pyrophanite (TiMnO3) by mBJ -> computed band gap 2.17 eV
GeSe, sheet, biaxial in-plane strain ε = -1.5% by DFT-PBE -> electron affinity 3.38 eV
VCaAsO6 (Cm), (001) biaxial strain, ε = -0.5% by DFT-r2SCAN (remark: doubtful) -> hole mass (harmonic mean over directions) 6.226 m_e
ordered InSe0.75S0.25 (R3m) by PBE+D3(BJ) -> mean electron mass 0.08 electron masses
Rb2Ge2Cl3I3 (Pmmm), in the unit cell of Rb2Sn2Cl3I3 by DFT-PBE -> computed band gap 0.77 eV
Ru2ScLiO6 (I-42m) by SevenNet-l3i5 (machine-learned potential) (remark: without LO-TO splitting) -> top optical phonon 754 cm⁻¹
ordered W0.5Mo0.5Se2 (P-6m2), (0001) biaxial strain, ε = +0.75% by PBE+D3(BJ) -> strain normal to the (0001) plane -0.293 %
AlBN2 (P3m1), under 4 GPa by DFT (LDA) (remark: doubtful: the gap is so narrow that the bands may be crossed or inverted) -> computed smallest direct gap 1.206 eV
tetragonal K2TeBr6 by PBE+D3(BJ) -> mean electron mass 0.62 electron masses
Mo2WS6 (P3m1) by DFT-PBEsol -> hole mass (harmonic mean over directions) 0.657 m_e
NbWAs2P2 (Cm), +1.5% uniaxial strain along [001] by DFT-PBEsol -> computed band gap 0.00 eV
Pd2SrGe2 (I4/mmm), in the unit cell of SrNi2Ge2 by DFT (LDA) -> density of states within about 0.2 eV of the Fermi level 0.591 states/eV per atom
VReSe4 (P-6m2) by DFT (LDA) -> density of states within about 0.2 eV of the Fermi level 0.868 states/eV per atom, largest spin moment on one atom 0.000 μB
ordered Al0.75In0.25N (P6_3mc), (0001) biaxial strain, ε = +1% by DFT-PBEsol -> lattice constant a 6.482 Å, lattice constant c 5.160 Å, density 4.454 g/cm³, mean distance to the nearest neighbour 1.937 Å, shortest distance from In to its first shell of neighbours 2.126 Å, longest distance from In to its first shell of neighbours 2.182 Å
ordered W0.25Mo0.75S2 (P-6m2), (0001) biaxial strain, ε = -1% by GFN1-xTB (tight binding) (remark: doubtful: it relaxed to a cell whose proportions differ from the given one's by over 8%) -> hole mass (harmonic mean over directions) 0.898 m_e, energy relative to the unstrained cell 2.263 meV/atom, mean in-plane stress, positive in tension -2.098 GPa
cubic GeTe by DFT-PBEsol -> volume 25.7 Å³ per atom [observed: volume = 27.16 Å³/atom (diffraction)]